formula & space group & system & method & remark & result & experiment \\
\hline
defect chalcopyrite Al$_2$CdSe$_4$ & - & - & HSE & - & theoretical E$_{gap}$ 3.13 eV & band gap = 3.08 eV (13 K, optical energy gap) \\
Li2La2Ti3O10 & I4/mmm & - & r2SCAN+rVV10 & - & net magnetization 0.00 μ_B/atom & - \\
MoZnO$_4$ & C222$_1$, no. 20 & - & r²SCAN & - & formation energy -1.94 eV/atom & MoZnO4 (P-1): formation enthalpy = -1139.7 kJ/mol \\
YPb & I41/amd & - & derived from the RPA on formation and cohesion (on PBEsol's orbitals) & - & RPA formation energy of the compound per Pb atom -1.28 eV & - \\
BaGeO3 & P212121 & - & GGA-PBE & - & formation energy -2.27 eV/atom & - \\
MoVTiB$_7$ & P2/m, no. 10 & - & r²SCAN & - & net magnetization 0.00 μ_B/atom & - \\
TiOI & Pmmn, no. 59 & - & r2SCAN+rVV10 & - & theoretical density 4.94 g/cm³; decomposition energy (negative if stable) 83 meV/atom; E$_{coh}$ 5.22 eV/atom; electronic DOS g(E$_F$) 0.38 per eV per atom & - \\
Ba5Lu2Hf5O18 & P3 & - & HSE & - & formation energy -3.45 eV/atom & - \\
CuScGe & F$\bar{4}$3m, no. 216 & nonmagnetic calculation & r²SCAN & - & theoretical density 5.82 g/cm³; E$_{coh}$ 4.57 eV/atom; electronic DOS g(E$_F$) 0.096 per eV per atom & - \\
ThAuGa & P63mc & - & r2SCAN with spin-orbit coupling & - & r2SCAN mean spin splitting at E$_F$ 96 meV & - \\
Al$_2$AuBaGe & I4mm, no. 107 & - & GGA-PBE & - & average volume per atom 22.8 A^3/atom & - \\
MoK$_2$Cl$_6$ & C2/m, no. 12 & - & r2SCAN linear response & - & spin-wave bandwidth (linear response) 10 meV; paramagnetic Curie temperature θ$_p$ from linear-response theory -29 K; spin-wave speed c from linear-response exchange parameters 6.3 km s⁻¹; molecular-field Néel point from a linear-response calculation 33 K & - \\
MnNaF$_4$ & C2/c, no. 15 & double counting: following, kelvin: 600 & PBEsol+DMFT at 600 K, paramagnetic & - & gap in the paramagnetic DMFT spectral function 3.9 eV; largest long-lived local moment along one axis in paramagnetic DMFT 3.9 μB; highest DMFT-calculated instantaneous local moment along the quantization axis 3.98 μB & - \\
PtScGe & P6$_3$/mmc, no. 194 & - & r²SCAN & - & net magnetization 0.00 μ_B/atom & - \\
Ba3Sr2Fe3O10(O2) & P4/mmm & - & r2SCAN+U & the magnetic order is undecided & net magnetization 0.60 μ_B/atom & - \\
TiThPO & P4/nmm, no. 129 & - & r2SCAN+rVV10 & - & net magnetization 0.00 μ_B/atom & - \\
NbMg$_2$La$_3$O$_9$ & P$\bar{3}$m1, no. 164 & - & HSE & - & theoretical E$_{gap}$ 4.42 eV & - \\
UAuGe & P63/mmc & - & r²SCAN & - & formation energy -0.49 eV/atom & - \\
MnCoNiGe & F-43m & transition: Curie & PBE force theorem, Monte Carlo & - & T$_C$ (magnetic force theorem) 553 K & - \\
Co$_5$Ce$_2$B$_2$ & R$\bar{3}$m, no. 166 & - & r²SCAN & - & net magnetization 0.06 μ_B/atom & - \\
NiK$_3$F$_6$ & R$\bar{3}$m, no. 166 & - & r2SCAN+U & - & formation energy -2.61 eV/atom & - \\
V$_2$O$_5$ & C2/m, no. 12 & - & r2SCAN+rVV10 & - & theoretical monolayer E$_g$,dir − E$_g$ 0.33 eV; ionisation energy of a free-standing layer 9.59 eV; vacuum potential step across an isolated monolayer 0.00 eV; theoretical band gap increase from bulk to freestanding monolayer 0.10 eV; isolated-layer net areal moment density m/A 0 μB per nm² & - \\
SrTi(BO3)2 & R-3 & - & r2SCANh & - & theoretical direct band gap 4.61 eV; theoretical density 3.76 g/cm³; decomposition energy (negative if stable) 10 meV/atom & - \\
SbAsO4 & P21/m & - & r²SCAN & - & formation energy -1.36 eV/atom & - \\
CsCl-type NiMn & - & - & PBEsol+DMFT at 600 K with a fixed double counting & - & percentage of magnetic-ion-derived states at the poorer edge of the DMFT gap E$_g$, reported as 0 if E$_g$ is zero or set by a wide band 0.0 %; mean persistent Mn moment (DMFT) 3.6 μB & - \\
Co$_3$TiB$_2$ & P6/mmm, no. 191 & nonmagnetic calculation & GGA-PBE & - & average volume per atom 9.8 A^3/atom & - \\
VInCl$_3$ & P6$_3$/mmc, no. 194 & - & r2SCAN+rVV10 & - & theoretical density 3.76 g/cm³; decomposition energy (negative if stable) 7 meV/atom; E$_{coh}$ 3.76 eV/atom & - \\
iridarsenite (IrAs$_2$) & P2$_1$/c, no. 14 & nonmagnetic calculation & r²SCAN & - & theoretical E$_{gap}$ 0.89 eV & IrAs2 (P21/c): optical gap = 1.0 eV (298 K, approximate) \\
CdMg$_3$S$_4$ & R$\bar{3}$m, no. 166 & - & HSEsol & - & theoretical E$_{gap}$ 2.83 eV & - \\
Tl2YAgTe3 & P21/m & start: r²SCAN & G0W0@r2SCAN & - & smallest direct quasiparticle gap from G0W0 on top of r2SCAN 1.96 eV; E$_g$,dir − E$_g$ (G0W0 on r2SCAN) 0.55 eV & - \\
PdMnTl$_2$Cl$_6$ & C2, no. 5 & - & r2SCAN+U & - & formation energy -1.17 eV/atom & - \\
Mn$_3$Ni$_3$Li$_4$O$_{10}$ & P$\bar{1}$, no. 2 & - & r2SCAN+rVV10 & - & formation energy -1.92 eV/atom & - \\